Simulation summary

TaNb11 (Immm), (010) in-plane biaxial strain of +1% by r²SCAN -> unit cell dimension a 4.708 Å, b 9.246 Å, unit-cell parameter c 9.969 Å, density 9.206 g cm⁻³, mean nearest-neighbour (NN) spacing 2.836 Å, shortest bond length from Nb to its first coordination sphere 2.828 Å
tetragonal SrSnO3 (I4/mcm) by HSE06 -> unit cell dimension a 5.676 Å, unit-cell parameter c 8.216 Å, density 6.382 g cm⁻³, mean nearest-neighbour (NN) spacing 2.160 Å, shortest bond length from O to its first coordination sphere 2.049 Å, maximum first-shell O–neighbour separation r_max 2.054 Å [measured: SrSnO3 (orthorhombic, Pnma): density = 6.56 g/cm³ (powder, X-ray density)]
orthorhombic tridymite (SiO2) (C2221) by HSE06 -> unit cell dimension a 5.028 Å, b 8.853 Å, unit-cell parameter c 8.352 Å, density 2.147 g cm⁻³, mean nearest-neighbour (NN) spacing 1.606 Å [measured: a = 5.034, b = 8.755, c = 8.212 Å (diffraction, on the paper's own axes), density = 2.26 g/cm³ (α-tridymite)]
W2S2SeTe (P3m1), (0001) in-plane biaxial strain of -3% by r2SCAN+D3(BJ) -> unit cell dimension a 3.188 Å, unit-cell parameter c 13.11 Å, density 9.189 g cm⁻³, mean nearest-neighbour (NN) spacing 2.467 Å, shortest bond length from Te to its first coordination sphere 2.695 Å, maximum first-shell Te–neighbour separation r_max 2.695 Å
Ba3Sc2Cu2O5S2 (I4/mmm), (110) in-plane biaxial strain of +0.5% by r²SCAN -> unit cell dimension a 4.150 Å, unit-cell parameter c 27.33 Å, density 5.455 g cm⁻³, mean nearest-neighbour (NN) spacing 2.316 Å, shortest bond length from Ba to its first coordination sphere 2.694 Å, maximum first-shell Ba–neighbour separation r_max 3.082 Å [measured: unstrained Ba3Sc2Cu2O5S2 (I4/mmm): a = 4.145, c = 27.124 Å (synchrotron powder XRD)]
VSiC2 (P3m1), +0.5% uniaxial strain along [11-20] by r²SCAN -> unit cell dimension a 3.113 Å, unit-cell parameter c 15.57 Å, density 3.914 g cm⁻³, mean nearest-neighbour (NN) spacing 1.901 Å, shortest bond length from V to its first coordination sphere 1.906 Å, maximum first-shell V–neighbour separation r_max 2.037 Å
Sn2Ta2SSe7 (P3m1) by r2SCAN+D3(BJ) -> unit cell dimension a 3.648 Å, unit-cell parameter c 24.82 Å, density 6.875 g cm⁻³, mean nearest-neighbour (NN) spacing 2.627 Å, shortest bond length from Se to its first coordination sphere 2.623 Å, maximum first-shell Se–neighbour separation r_max 2.666 Å
Bi2Sn3Sb6 (R3m), at 0.5 GPa by r²SCAN -> unit cell dimension a 4.398 Å, unit-cell parameter c 60.33 Å, density 7.417 g cm⁻³, mean nearest-neighbour (NN) spacing 3.007 Å, shortest bond length from Bi to its first coordination sphere 3.023 Å, maximum first-shell Bi–neighbour separation r_max 3.397 Å
Ru7Pt (Fmm2), ε_[010] = -1%, uniaxial by r²SCAN -> unit cell dimension a 5.445 Å, b 8.513 Å, unit-cell parameter c 9.439 Å, density 13.70 g cm⁻³, mean nearest-neighbour (NN) spacing 2.632 Å, shortest bond length from Ru to its first coordination sphere 2.626 Å
V2MoS8 (Cmm2), P = 1 GPa by r2SCAN+D3(BJ) -> unit cell dimension a 4.343 Å, b 22.17 Å, unit-cell parameter c 5.636 Å, density 2.780 g cm⁻³, mean nearest-neighbour (NN) spacing 2.140 Å, shortest bond length from S to its first coordination sphere 2.004 Å
Ti3Nb2C4 (C2/m), -1.2% biaxial strain in the (010) plane by r²SCAN -> unit cell dimension a 10.11 Å, b 3.131 Å, unit-cell parameter c 7.463 Å, density 6.077 g cm⁻³, mean nearest-neighbour (NN) spacing 2.107 Å, shortest bond length from Nb to its first coordination sphere 2.125 Å
VNO2F6 (Cmmm), P = 1 GPa by HSE06+D3 -> unit cell dimension a 6.783 Å, b 6.707 Å, unit-cell parameter c 5.421 Å, density 2.840 g cm⁻³, mean nearest-neighbour (NN) spacing 1.576 Å, shortest bond length from N to its first coordination sphere 1.121 Å
CoAl3 (P63/mmc) by r²SCAN -> unit cell dimension a 4.115 Å, unit-cell parameter c 7.501 Å, density 4.222 g cm⁻³, mean nearest-neighbour (NN) spacing 2.415 Å, shortest bond length from Al to its first coordination sphere 2.376 Å, maximum first-shell Al–neighbour separation r_max 2.706 Å
Pt4S5Te3 (Pm) by r2SCAN+D3(BJ) -> unit cell dimension a 6.448 Å, b 3.740 Å, unit-cell parameter c 10.36 Å, density 8.798 g cm⁻³, mean nearest-neighbour (NN) spacing 2.466 Å, β (conventional cell) 91.48 °
Fr3KBr4 (Cmmm) by HSE06 -> unit cell dimension a 10.36 Å, b 14.61 Å, unit-cell parameter c 5.159 Å, density 4.372 g cm⁻³, mean nearest-neighbour (NN) spacing 3.580 Å, shortest bond length from K to its first coordination sphere 3.494 Å
Zr3Pd4Si4 (Immm) by r²SCAN -> unit cell dimension a 3.990 Å, b 6.781 Å, unit-cell parameter c 13.12 Å, density 7.591 g cm⁻³, mean nearest-neighbour (NN) spacing 2.537 Å
Cu3As2O8 (P-1) by HSE06 (remark: not the ground state) -> unit cell dimension a 5.075 Å, b 5.618 Å, unit-cell parameter c 6.373 Å, density 4.877 g cm⁻³, mean nearest-neighbour (NN) spacing 1.737 Å, shortest bond length from As to its first coordination sphere 1.657 Å [measured: Cu3As2O8 (lammerite, P21/c): density = 5.18 g/cm³]
Cd4Hf3SnO12 (P-1), ε_[001] = +3%, uniaxial by r²SCAN -> unit cell dimension a 5.457 Å, b 5.605 Å, unit-cell parameter c 8.187 Å, density 8.593 g cm⁻³, mean nearest-neighbour (NN) spacing 2.117 Å, shortest bond length from O to its first coordination sphere 2.053 Å
KScRu2O6 (P4/mmm), P = 12 GPa by r²SCAN -> unit cell dimension a 3.855 Å, unit-cell parameter c 7.341 Å, density 5.817 g cm⁻³, mean nearest-neighbour (NN) spacing 2.032 Å, shortest bond length from K to its first coordination sphere 2.726 Å, maximum first-shell K–neighbour separation r_max 2.912 Å
Sr2Pt4SnGeSi2 (P-4m2), P = 16 GPa by r²SCAN -> unit cell dimension a 4.209 Å, unit-cell parameter c 10.03 Å, density 11.24 g cm⁻³, mean nearest-neighbour (NN) spacing 2.556 Å, shortest bond length from Si to its first coordination sphere 2.307 Å, maximum first-shell Si–neighbour separation r_max 2.421 Å
Cs3RhO4 (I4/mmm) by r²SCAN -> unit cell dimension a 6.831 Å, unit-cell parameter c 7.770 Å, density 5.181 g cm⁻³, mean nearest-neighbour (NN) spacing 2.320 Å
α-CO by HSE06+D3 -> unit cell dimension a 5.606 Å, density 1.056 g cm⁻³, mean nearest-neighbour (NN) spacing 1.131 Å [measured: a = 5.64 Å (cubic), density = 1.05 g/cm³ (solid, corrected to 0 K)]
RhCo3Ni2Ga6 (I4/mmm), -1.5% biaxial strain in the (110) plane by r²SCAN -> unit cell dimension a 4.110 Å, unit-cell parameter c 17.20 Å, density 9.326 g cm⁻³, mean nearest-neighbour (NN) spacing 2.498 Å, shortest bond length from Co to its first coordination sphere 2.492 Å, maximum first-shell Co–neighbour separation r_max 2.530 Å
Sn2S3Te (P3m1), -1.5% uniaxial strain along [1-100] by rev-vdW-DF2 -> unit cell dimension a 3.733 Å, unit-cell parameter c 12.34 Å, density 5.090 g cm⁻³, mean nearest-neighbour (NN) spacing 2.660 Å, shortest bond length from Te to its first coordination sphere 2.953 Å, maximum first-shell Te–neighbour separation r_max 2.953 Å
TeO3 (R-3c), ε_[0001] = -1.6%, uniaxial by HSE06 -> unit cell dimension a 4.995 Å, unit-cell parameter c 12.80 Å, density 6.327 g cm⁻³, mean nearest-neighbour (NN) spacing 1.902 Å, shortest bond length from Te to its first coordination sphere 1.902 Å, maximum first-shell Te–neighbour separation r_max 1.902 Å [measured: unstrained TeO3 (R-3c): a = 4.896, c = 13.022 Å (diffraction), density = 5.07 g/cm³]
MoS3 (Pnma), (001) in-plane biaxial strain of -1.2% by r2SCAN+rVV10 -> unit cell dimension a 14.74 Å, b 4.366 Å, unit-cell parameter c 5.978 Å, density 3.316 g cm⁻³, mean nearest-neighbour (NN) spacing 2.182 Å, shortest bond length from S to its first coordination sphere 2.106 Å
Bi2Se3 (C2/m) by HSE06+D3 -> unit cell dimension a 14.92 Å, b 4.030 Å, unit-cell parameter c 9.780 Å, density 7.422 g cm⁻³, mean nearest-neighbour (NN) spacing 2.715 Å, β (conventional cell) 94.49 ° [measured: Bi2Se3 (tetradymite, R-3m): density = 7.51 g/cm³]
C8H8N18O8 (P-1), (001) in-plane biaxial strain of -1% by HSE06+D3 -> unit cell dimension a 7.529 Å, b 7.885 Å, unit-cell parameter c 7.970 Å, density 1.860 g cm⁻³, mean nearest-neighbour (NN) spacing 1.191 Å, shortest bond length from O to its first coordination sphere 1.216 Å [measured: C8H8N18O8 (P-1): a = 7.539, b = 7.872, c = 7.974 Å (single crystal, 85 K, single-crystal X-ray diffraction, on the paper's own axes)]
C2H6Br2SSe (P21/c), P = 1.5 GPa by r2SCAN+D3(BJ) -> unit cell dimension a 6.395 Å, b 6.800 Å, unit-cell parameter c 15.38 Å, density 3.060 g cm⁻³, mean nearest-neighbour (NN) spacing 1.493 Å, shortest bond length from C to its first coordination sphere 1.084 Å [measured: C2H6Br2SSe (P21/c): a = 6.518, b = 6.895, c = 16.17 Å (single crystal, 100 K, single-crystal X-ray diffraction, on the paper's own axes)]
AsS (C2/c), P = 3 GPa by rev-vdW-DF2 -> unit cell dimension a 9.609 Å, b 8.419 Å, unit-cell parameter c 8.828 Å, density 4.103 g cm⁻³, mean nearest-neighbour (NN) spacing 2.276 Å, shortest bond length from As to its first coordination sphere 2.271 Å [measured: AsS (beta (high-temperature polymorph), monoclinic C2/c): a = 9.962, b = 9.313, c = 8.871 Å (single crystal, single-crystal X-ray diffraction, on the paper's own axes); AsS (realgar, P21/c) at ambient pressure: density = 3.56 g/cm³ (298 K)]
Mn2Co21B6 (Fm-3m), P = 3 GPa by r²SCAN -> unit cell dimension a 10.37 Å, density 8.422 g cm⁻³, mean nearest-neighbour (NN) spacing 2.101 Å, shortest bond length from Mn to its first coordination sphere 2.382 Å, maximum first-shell Mn–neighbour separation r_max 2.382 Å, volume change -1.350 %
Pt3SSe5 (P31m) by r2SCAN+D3(BJ) -> unit cell dimension a 6.405 Å, unit-cell parameter c 5.232 Å, density 9.042 g cm⁻³, mean nearest-neighbour (NN) spacing 2.466 Å